{"formula": "Sc3V2Si4", "sg": "P2_1/c, no. 14", "xc": "DFT-PBE", "volume [Å³ per atom]": 16}
{"formula": "Cs3Mo2I9", "sg": "R3m, no. 160", "xc": "r2SCAN+rVV10", "volume [Å³ per atom]": 41, "measured": "Cs3Mo2I9 (P63/mmc): volume 40.18 Å³/atom (diffraction)"}
{"formula": "Cd2MnUO6", "sg": "C2/c", "xc": "PBE+U", "volume [Å³ per atom]": 15}
{"formula": "RbSnIO6", "sg": "P6_322, no. 182", "xc": "DFT (r2SCAN)", "volume [Å³ per atom]": 17}
{"formula": "LiIrGe", "sg": "Pnma", "case": "no spin", "xc": "DFT (r2SCAN)", "volume [Å³ per atom]": 16}
{"formula": "BaFe2O4", "sg": "C2", "xc": "r2SCAN+rVV10", "volume [Å³ per atom]": 16, "measured": "BaFe2O4 (Cmc21): volume 15.40 Å³/atom (diffraction)"}
{"formula": "Pb2Al2Sb2Te3", "sg": "R-3m", "xc": "r2SCAN+rVV10", "volume [Å³ per atom]": 33}
{"formula": "Sc3MgH4", "sg": "P4/mmm", "xc": "DFT-PBE", "volume [Å³ per atom]": 13}
{"formula": "chalcopyrite LiAlTe2", "xc": "hybrid DFT (HSE06)", "volume [Å³ per atom]": 30}
{"formula": "Rb3SbS4", "sg": "I-43m", "xc": "DFT (r2SCAN)", "volume [Å³ per atom]": 33, "measured": "Rb3SbS4 (Pnma): volume 32.73 Å³/atom (diffraction)"}
{"formula": "Bi2Ni6O11", "sg": "P-1, no. 2", "xc": "r2SCAN+U", "volume [Å³ per atom]": 11}
{"formula": "CsGeF3", "sg": "R3m, no. 160", "xc": "DFT-PBE", "volume [Å³ per atom]": 23}
{"formula": "ordered In0.2Al0.8P", "sg": "I-4, no. 82", "xc": "DFT (r2SCAN)", "volume [Å³ per atom]": 21}
{"formula": "AgCd3SeI5", "sg": "Cm, no. 8", "xc": "hybrid DFT (HSE06)", "volume [Å³ per atom]": 39}
{"formula": "ordered Na0.5Li0.5BiO2", "sg": "C2, no. 5", "xc": "DFT (r2SCAN)", "volume [Å³ per atom]": 16}
{"formula": "Tb2Ir2Al", "sg": "Immm, no. 71", "xc": "DFT (r2SCAN)", "volume [Å³ per atom]": 20}